DFT results

W4CoAl7 (Imm2), lattice fixed to that of Ti4CoAl7; LDA; density of states N(E) averaged over approximately EF ± 0.4 eV: 0.727 states/eV per atom
HfVS4 (C2/m), non-spin-polarized; LDA (remark: doubtful); density of states N(E) averaged over approximately EF ± 0.4 eV: 0.558 states/eV per atom
Cu2SnS3 (Cm), Cm ordering; GGA-PBEsol; density of states N(E) averaged over approximately EF ± 0.4 eV: 0.353 states/eV per atom
KCoF3 (P4/mmm), under 4.5 GPa; r²SCAN (remark: doubtful: the run may have ended in a false, metastable or unconverged electronic or spin state); density of states N(E) averaged over approximately EF ± 0.4 eV: 0.678 states/eV per atom; maximum site-projected spin moment: 2.722 Bohr magnetons; vs observed: KCoF3 (P4/mmm) at ambient pressure: ordered moment = 3.33 μB (powder, for Co, neutron diffraction)
Co3PdSi8 (C2/m); RPBE; density of states N(E) averaged over approximately EF ± 0.4 eV: 0.286 states/eV per atom
HfZrV2S8 (P2/m), no spin; LDA (VWN) (remark: doubtful); density of states N(E) averaged over approximately EF ± 0.4 eV: 0.580 states/eV per atom
PNbAs2I2 (Imm2); GGA-PBEsol (remark: doubtful: the average over energy may be far from the value at the Fermi level itself, and can even change the other way); density of states N(E) averaged over approximately EF ± 0.4 eV: 0.429 states/eV per atom
Mo9PtTiCu (P4mm), lattice fixed to that of Mo9PtNiCu; GGA-PBEsol; density of states N(E) averaged over approximately EF ± 0.4 eV: 0.882 states/eV per atom
Ag3Cu9Sn4 (Pm); GGA-PBE (remark: doubtful); density of states N(E) averaged over approximately EF ± 0.4 eV: 0.254 states/eV per atom
Hf2ZrNbO8 (P-4m2), uniaxial strain ε = +1.5% along [110]; r²SCAN (remark: doubtful: the average over energy may be far from the value at the Fermi level itself, and can even change the other way); density of states N(E) averaged over approximately EF ± 0.4 eV: 0.255 states/eV per atom
ZrFe6Ga6 (Immm); LDA; density of states N(E) averaged over approximately EF ± 0.4 eV: 0.700 states/eV per atom; near-EF spin polarization: -25.75 %; maximum site-projected spin moment: 1.616 Bohr magnetons
MnB2 (P6/mmm), (0001) in-plane biaxial strain of +1.6%; GGA-PBEsol; density of states N(E) averaged over approximately EF ± 0.4 eV: 0.253 states/eV per atom; maximum site-projected spin moment: 2.148 Bohr magnetons; E_strain: 7.512 meV atom⁻¹; direction-averaged in-plane stress σip (positive for tension): 9.937 GPa; vs observed: unstrained MnB2 (P6/mmm): ordered moment = 2.6 μB (for Mn, 77 K)
Mn3Co2Ni7 (P2/m); WC; density of states N(E) averaged over approximately EF ± 0.4 eV: 1.280 states/eV per atom; near-EF spin polarization: 22.58 %; maximum site-projected spin moment: 2.752 Bohr magnetons
TaWMo2S8 (Pmm2); r²SCAN; density of states N(E) averaged over approximately EF ± 0.4 eV: 0.211 states/eV per atom
ordered MoS1.25Se0.25Te0.5 (P3m1); rev-vdW-DF2; density of states N(E) averaged over approximately EF ± 0.4 eV: 0.114 states/eV per atom
AuCuSn2 (Imm2); r²SCAN; density of states N(E) averaged over approximately EF ± 0.4 eV: 0.328 states/eV per atom
Al4Hf3C6 (R-3m), (0001) in-plane biaxial strain of -0.75%; r²SCAN (remark: doubtful: the k-mesh, or the interpolation on it, may be too coarse); density of states N(E) averaged over approximately EF ± 0.4 eV: 0.128 states/eV per atom
Fe2IrPd (P4/mmm); r²SCAN (remark: doubtful: the average over energy may be far from the value at the Fermi level itself, and can even change the other way); density of states N(E) averaged over approximately EF ± 0.4 eV: 0.550 states/eV per atom
LaSi6 (P4/nbm); GGA-PBEsol; density of states N(E) averaged over approximately EF ± 0.4 eV: 0.464 states/eV per atom
Lu2ScZn9 (P-3m1); SCAN; density of states N(E) averaged over approximately EF ± 0.4 eV: 0.624 states/eV per atom
La3MnBr3 (Pm-3m), no spin; LDA; density of states N(E) averaged over approximately EF ± 0.4 eV: 0.946 states/eV per atom
TaS2 (C2/m); optB88-vdW; density of states N(E) averaged over approximately EF ± 0.4 eV: 0.476 states/eV per atom
CsSb2Se6 (Fd-3m), at 3 GPa; LDA; density of states N(E) averaged over approximately EF ± 0.4 eV: 0.498 states/eV per atom
ordered W0.5Mo0.5Te2 (Pmn2_1), (001) biaxial strain, ε∥ = +1%, ε⊥ = 0; optB88-vdW (remark: doubtful: the cells may differ in a second way, such as a distortion that only some of them made, so their differences needn't come from the stated change); density of states N(E) averaged over approximately EF ± 0.4 eV: 0.336 states/eV per atom
ordered Zr0.75Ti0.25Zn2 (R3m), uniaxial strain ε = +1.5% along [0001]; GGA-PBEsol; density of states N(E) averaged over approximately EF ± 0.4 eV: 0.994 states/eV per atom; E_strain: 1.291 meV atom⁻¹; uniaxial stress σ (positive in tension): 2.283 GPa
ordered W0.375Mo0.625N (P-6m2), under 20 GPa; GGA-PBEsol; density of states N(E) averaged over approximately EF ± 0.4 eV: 0.357 states/eV per atom
Ti6Co3Al7 (Pmm2), under 10 GPa; r²SCAN; density of states N(E) averaged over approximately EF ± 0.4 eV: 0.725 states/eV per atom; near-EF spin polarization: -1.94 %; maximum site-projected spin moment: 1.119 Bohr magnetons
ordered FeSn0.25Ge1.75 (Amm2), (100) in-plane biaxial strain of -2%; GGA-PBE; density of states N(E) averaged over approximately EF ± 0.4 eV: 0.592 states/eV per atom; near-EF spin polarization: -33.30 %; maximum site-projected spin moment: 1.129 Bohr magnetons
Ti2VCN2 (C2/m); LDA; density of states N(E) averaged over approximately EF ± 0.4 eV: 0.426 states/eV per atom
TiCoSi (Pnma); rSCAN; density of states N(E) averaged over approximately EF ± 0.4 eV: 0.749 states/eV per atom
Pd2RuPtSi8 (Pmm2), on the lattice of Co2RuPtSi8; GGA-PBE; density of states N(E) averaged over approximately EF ± 0.4 eV: 0.187 states/eV per atom
CoPt2Ni (Cmmm); GGA-PBE (remark: not the ground state); density of states N(E) averaged over approximately EF ± 0.4 eV: 1.505 states/eV per atom; maximum site-projected spin moment: 1.865 Bohr magnetons